Computed values

CsTlNb2O7 (space group P4/mmm, No. 123), external pressure of 8 GPa by DFT-PBEsol => volume per atom 14.1 A^3/atom
w-BN (space group P6_3mc, No. 186) by DFT-PBE => volume per atom 6.0 A^3/atom [observed: BN (F-43m): volume 5.91 Å³/atom (diffraction)]
In6Sb5N (space group P31m, No. 157), (0001) biaxial strain, ε = -2.4% by PET-OMAD-S (machine-learned potential) => volume per atom 29.3 A^3/atom
ordered Hf0.25Ti0.75O2 (space group Cm, No. 8), (001) biaxial strain, ε = +3.6% by DFT-PBEsol => volume per atom 13.0 A^3/atom
SnMoS4 (space group P-6m2, No. 187) by rev-vdW-DF2 => volume per atom 20.0 A^3/atom
zinc-blende ZnS (space group F-43m, No. 216) by r²SCAN+D3(BJ) => volume per atom 19.2 A^3/atom [observed: volume 20.51 Å³/atom (diffraction)]
rhombohedral perovskite KNbO3 by DFT-r2SCAN => volume per atom 13.0 A^3/atom [observed: KNbO3 (P4mm): volume 12.98 Å³/atom (diffraction)]
BaHCl (space group P4/nmm) by DFT-PBE => volume per atom 23.8 A^3/atom [observed: volume 23.29 Å³/atom (diffraction)]
cubic ZrN by DFT-PBE => volume per atom 12.1 A^3/atom [observed: volume 11.99 Å³/atom (diffraction)]
Ag3Zn (space group Pm-3m, No. 221) by SevenNet-l3i5 (machine-learned potential) => volume per atom 17.2 A^3/atom
IrWO5 (space group Amm2, No. 38), (001) biaxial strain, ε = +0.8% by DFT-PBE => volume per atom 13.6 A^3/atom
W (space group Fm-3m) by EAM (force field) => volume per atom 17.5 A^3/atom [observed: W (Im-3m): volume 15.85 Å³/atom (diffraction)]
Na3F2Cl (space group Immm, No. 71), Immm-type ordering by DFT-PBEsol => volume per atom 15.8 A^3/atom
InSb3Se3Te3 (space group Cm, No. 8) by PBE+D3(BJ) => volume per atom 29.2 A^3/atom
ordered Sc0.5In0.5N (space group C2/m, No. 12), (001) biaxial strain, ε = +1% by DFT (LDA) => volume per atom 11.8 A^3/atom
rock-salt NaF, external pressure of 8 GPa by DFT-r2SCAN => volume per atom 10.8 A^3/atom [observed: NaF (Fm-3m) at ambient pressure: volume 12.44 Å³/atom (303 K, diffraction)]
InCu3O2 (space group R-3m) by SevenNet-0 (machine-learned potential) (remark: doubtful: it relaxed to a cell whose proportions differ from the given one's by over 8%) => volume per atom 14.7 A^3/atom
IrCu (space group P-6m2) by SevenNet-0 (machine-learned potential) => volume per atom 13.6 A^3/atom
SnPtS2Se2 (space group P2/m) by PBE+D3(BJ) => volume per atom 21.6 A^3/atom
ordered CdS0.5Se0.5 (space group Cm, No. 8) by PET-OMAD-S (machine-learned potential) => volume per atom 26.4 A^3/atom
TiNiGe2Si2 (space group C2) by PET-OMat-S (machine-learned potential) => volume per atom 14.7 A^3/atom
ordered CdS0.25Se0.5Te0.25 (space group P3m1, No. 156), (0001) biaxial strain, ε = +0.75% by DFT-r2SCAN => volume per atom 29.8 A^3/atom
Co2NiSi6 (space group Cmcm, No. 63) by MACE-MPA-0 (machine-learned potential) => volume per atom 13.1 A^3/atom
PbSnS2 (space group Fd-3m, No. 227) by MACE-MPA-0 (machine-learned potential) => volume per atom 26.2 A^3/atom